First-principles data

At the DFT-r2SCAN level, triclinic In2 O5 Si1 [P-1] shows an average volume per atom of 12.3 Å³ per atom.
According to r²SCAN+rVV10, Ga2Te [Pm] has a ρ_calc of 5.60 g cm⁻³, a formation energy ΔEcp relative to the most competing phases of 178 meV per atom, a cohesive energy Ec of 2.96 eV atom⁻¹ and a total density of states (TDOS) at EF of 0.35 per eV per atom.
According to DFT-r2SCAN, trigonal Al1 N5 Sc4 [P3m1] has a highest magnetic moment on any atom of 0.27 Bohr magnetons, a saturation magnetisation μ_0M_s of 0.01 T, an absolute value of the spin polarization at EF of 45 % and an E(lowest non-FM order) − E(FM) of 4 meV per magnetic atom.
At the DFT-r2SCAN level, Ca2PbSnTeSe3 [Pmmm] shows an average volume per atom of 29.0 Å³ per atom.
At the diffusion Monte Carlo on cohesion (with LDA's fixed nodes) level, orthorhombic strontium iodide (SrI2) [Pbca] shows an atomisation energy per atom calculated with diffusion QMC of 3.42 eV atom⁻¹. When it is measured, the cohesive energy is 3.23 eV per atom (heats of formation).
At the DFT-HSE06 level, triclinic Ir1 Ni2 O5 [P-1] shows a highest magnetic moment on any atom of 1.63 Bohr magnetons and a saturation magnetisation μ_0M_s of 0.14 T.
At the HSE06+D3 level, LaCr3As3 [P21/m] shows a highest magnetic moment on any atom of 3.40 Bohr magnetons and a saturation magnetisation μ_0M_s of 0.00 T.
At the DFT-r2SCAN level, a (120)-oriented surface of monoclinic Al5 Be4 In4 Li1 N20 Si6 [Pc] (remark: may be polar) shows a γ_surf of 2.10 J m-2.
At the DFT-r2SCAN level, orthorhombic C1 S5 Sr1 Zr3 [Amm2] shows a net magnetization of 0.00 μ_B/atom.
According to HSE06 fit to orders, rock-salt CoO [Fm-3m] (transition: Néel) has a MFA antiferromagnetic ordering temperature T_N by total-energy mapping with the HSE06 hybrid functional of 342 K, a Weiss temperature θ from exchange constants fitted to HSE06 spin-configuration energies of -171 K, a spin-wave bandwidth (HSE06, total-energy mapping) of 67 meV and a HSE06 magnon velocity vm by the energy-mapping method of 19.0 km s⁻¹. Experiment gives it a Curie-Weiss temperature of -330 K (fcc magnetic ion lattice).
According to r²SCAN+U, MnV2O4F2 [P42/mnm] has a calculated Eg^dir of 0.53 eV.
At the r²SCAN+rVV10 level, monoclinic Be1 Cd2 Hg1 Te4 [P21] shows a ρ_calc of 6.32 g cm⁻³, a formation energy ΔEcp relative to the most competing phases of 15 meV per atom and a cohesive energy Ec of 2.56 eV atom⁻¹.
According to r²SCAN+rVV10, trigonal Ag1 Ta2 Te6 Y1 [P3] has a ρ_calc of 7.63 g cm⁻³, a formation energy ΔEcp relative to the most competing phases of 59 meV per atom, a cohesive energy Ec of 4.55 eV atom⁻¹ and a total density of states (TDOS) at EF of 0.40 per eV per atom.
At the r²SCAN+rVV10 level, tetragonal Ba1 Mn2 Sb2 [I4/mmm] shows an average volume per atom of 27.7 Å³ per atom.
According to r²SCAN+U, LaCu3AlTc3O12 [P2/c] has a formation energy per atom of -1.98 eV atom⁻¹.
According to DD-r²SCANH with spin-orbit coupling, ZrSnS3 [Pnma] has an excess of the smallest direct bandgap over the fundamental bandgap at the DD-r2SCANH level of 0.00 eV.
At the DFT-r2SCAN level, monoclinic As4 Ca3 Ga3 [P21/m] shows an average volume per atom of 23.2 Å³ per atom.
According to r²SCAN+rVV10, tetragonal Cl5 Ge1 Ta1 Y3 [I-4m2] has an average volume per atom of 23.1 Å³ per atom.
According to r²SCAN+rVV10, trigonal Hf2 N1 P1 S1 [P3m1] has a ρ_calc of 8.65 g cm⁻³, a formation energy ΔEcp relative to the most competing phases of 52 meV per atom, a cohesive energy Ec of 6.66 eV atom⁻¹ and a total density of states (TDOS) at EF of 0.15 per eV per atom.
According to r²SCAN+rVV10, trigonal titanyl nitrate (TiO(NO3)2) [P-3] has a net magnetization of 0.00 μ_B/atom.
At the AFQMC on cohesion (with the RPA's size correction) level, rhombohedral Au1 Ge1 P1 [R3m] shows a cohesive energy from auxiliary-field quantum Monte Carlo of 3.79 eV atom⁻¹ and a fraction of the cohesive energy due to electron correlation of 54 %.
At the DFT-r2SCAN level, rhombohedral O1 Ti12 Zr6 [R-3m] shows a net magnetization of 0.00 μ_B/atom.
At the DFT-r2SCAN level, Co2TiSi [P63/mmc] shows a bulk modulus B of 184 GPa.
At the r²SCAN+DMFT on the frontier bands at 600 K, paramagnetic level, hexagonal K2 Nb1 Se3 [P63/mcm] (bands: r2scan, kelvin: 600) shows an Eg from paramagnetic frontier-band DMFT of 0.0 eV and a persistent local magnetic moment along one axis in the paramagnetic state (frontier-band DMFT) of 1 Bohr magnetons.
According to DFT-r2SCAN, tetragonal Cs4 H1 I3 O1 [P4mm] has a bulk modulus B of 12 GPa.
At the SCAN level, Cs2As3 [Fmmm] shows a ρ_calc of 4.05 g cm⁻³.
According to r²SCAN+rVV10, V3As2Se3 [Cm] has a ρ_calc of 6.04 g cm⁻³, a formation energy ΔEcp relative to the most competing phases of 119 meV per atom, a cohesive energy Ec of 4.33 eV atom⁻¹ and a total density of states (TDOS) at EF of 0.34 per eV per atom.
According to r²SCAN+U, monoclinic cobalt tetrafluoride (CoF4) [P21/c] (remark: the magnetic order is undecided) has a net magnetization of 0.00 μ_B/atom.
According to DFT-r2SCAN, Mn3RuC [P-4m2] has a formation energy per atom of 0.03 eV atom⁻¹.
At the DFT-r2SCAN level, orthorhombic La3 Si5 Y2 [Cmcm] shows a formation energy per atom of -0.82 eV atom⁻¹.
According to DD-RSH-CAM with spin-orbit coupling, Li3GaP2 [Cmce] has a calculated E_gap of 2.19 eV. In experiments on it, the band gap is 2.18 eV (powder, UV-Vis reflectance).
According to DFT-r2SCAN, tetragonal Mn1 N5 Y4 [P4/nmm] has a ρ_calc of 5.55 g cm⁻³ and a cohesive energy Ec of 5.95 eV atom⁻¹.